DFT results

When RbNaAl2H4 [#11] is calculated with r2SCAN, the atomic volume is 18.7 Å³/atom.

When BiTeI [#156] is calculated with HSE06, the computed bandgap is 1.78 eV. As measured, it has an optical gap of 0.46 eV (E parallel to c, possibly direct transition).

We ran r2SCAN on AgCrZrS4 [Imma] and found that its magnetic moment is 0.00 μB/atom.

When LiScW2O8 [P2] is calculated with r2SCAN, the formation enthalpy is -2.71 eV per atom.

We ran r2SCAN on Ca5AlSi2 [#140] and found that its magnetic moment is 0.00 μB/atom.

We ran r2SCAN on Tl2HgF4 [#123] and found that its formation enthalpy is -1.64 eV per atom.

We ran HSE06 on Sr2NbMoO6 [P-1] and found that its computed bandgap is 1.24 eV.

When BaPdO3 [#194] is calculated with PBE, the atomic volume is 15.3 Å³/atom.

When AgBr [#12] is calculated with HSE06, the atomic volume is 29.5 Å³/atom. Measurements on AgBr (Fm-3m) find a volume of 24.07 Å³/atom (diffraction).

When cubic Li2S is calculated with r2SCAN, the atomic volume is 15.3 Å³/atom. In experiments on it, the volume is 15.62 Å³/atom (diffraction).

We ran r2SCAN on Ra2BaTeO6 [#225] and found that its atomic volume is 17.7 Å³/atom.

When At2ICl [Pm] is calculated with r2SCAN+rVV10, the magnetic moment is 0.00 μB/atom.